GaInAs2 in R3m, (0001) in-plane biaxial strain of -4.5%, no out-of-plane cell relaxation; PET-OMAD-S+D3(BJ) (machine-learned potential); energy relative to the unstrained cell: 51.21 meV/atom; mean in-plane stress, positive in tension: -8.162 GPa
SbB3N4 in C2/m; rev-vdW-DF2; density of states within about 0.4 eV of the Fermi level: 0.096 states/eV per atom
CaSrPI in Pmm2; DFT (PBEsol) (remark: doubtful); static dielectric constant: 9.6
VCuS2 in P-3m1; AM05 (remark: not the ground state); density of states within about 0.2 eV of the Fermi level: 0.686 states/eV per atom; mean Fermi velocity: 2.175 10⁵ m/s; largest spin moment on one atom: 0.000 μB
Mn6Cs2O7 in P4_2/mnm; PBE+U; magnetic moment: 0.00 μB/atom
MoBaP2O8 in C2/m, -2% strain applied along the [001] axis; DFT (PBEsol); magnetic moment: 0.17 μB/atom
ZnCdF4, two-dimensional (2D) nanosheet; HSE06@PBE; ionization potential: 10.71 eV
Ge2HfSnO6 in P4/m; MACE-MPA-0 (machine-learned potential); lowest optical phonon at the zone centre (negative if imaginary): -246.7 cm⁻¹
Ga4As3Bi in Pmm2, -1.5% (001) biaxial strain; DFT (PBEsol); volume: 24.3 Å³/atom
Zn2SnGeO6 in R3; DFT-LDA (remark: doubtful); hole mass (harmonic mean over directions): 2.830 m_e
GaInN2 in P-4m2, (001) in-plane biaxial strain of -3%, no out-of-plane cell relaxation; DFT (PBE); mean distance to the nearest neighbour: 1.998 Å; shortest distance from Ga to its first shell of neighbours: 1.956 Å; longest distance from Ga to its first shell of neighbours: 1.956 Å
Ta2LaCs2O8 in P4/mmm, +1.6% strain applied along the [100] axis; DFT (PBE) (remark: doubtful: the average over energy may be far from the value at the Fermi level itself, and can even change the other way); density of states within about 0.4 eV of the Fermi level: 0.380 states/eV per atom
ScBN2 in P3m1; DFT (r2SCAN) (remark: doubtful); electron effective mass: 0.92 m_e
ZnMgSe2 in P6_3mc; DFT (PBE); bulk modulus: 50 GPa
tetragonal germanium disulfide in I-42d, -1.5% (110) biaxial strain; DFT (PBEsol); lattice constant a: 5.574 Å; lattice constant c: 8.902 Å; density: 3.286 g/cm³; mean distance to the nearest neighbour: 2.233 Å; shortest distance from S to its first shell of neighbours: 2.233 Å; longest distance from S to its first shell of neighbours: 2.235 Å [experiment: unstrained GeS2 (I-42d): a = 5.48, c = 9.143 Å (diffraction); unstrained GeS2 (phase not stated): density 3.01 g/cm³]
WRe3B8 in Imm2, +1.2% biaxial strain in the (001) plane; PET-OMAD-S (machine-learned potential); volume: 9.2 Å³/atom
SnNiCoSi in P4mm, -1.5% (001) biaxial strain; AM05; computed band gap: 0.00 eV
HfGeSi2O8 in I-4m2; revPBE; electron effective mass: 0.37 m_e
Cd2SeTe in R3m; DFT (r2SCAN); elastic constant C33: 74.47 GPa; elastic constant C44: 12.95 GPa; Poisson's ratio (Hill average): 0.353; longitudinal speed of sound in a polycrystal: 3.413 km/s; transverse speed of sound in a polycrystal: 1.628 km/s; elastic Debye temperature: 172.2 K
ZnMg2SSe2 in I-4m2; DFT (r2SCAN); computed smallest direct gap: 2.753 eV
β-tin Si in I41/amd; GFN1-xTB (tight binding); density of states within about 0.2 eV of the Fermi level: 0.524 states/eV per atom; mean Fermi velocity: 8.159 10⁵ m/s
cubic perovskite barium zirconate, P = 3 GPa; DFT (PBE); electron effective mass: 0.49 m_e
cobalt disilicide (CoSi2) in P6/mmm; MACE-MPA-0 (machine-learned potential); energy relative to the fluorite structure: 775.4 meV/atom
LiI in Fm-3m, -1% biaxial strain in the (001) plane; MACE-MPA-0+D3(BJ) (machine-learned potential); volume: 25.2 Å³/atom [experiment: unstrained LiI (Fm-3m): volume 27.00 Å³/atom (diffraction)]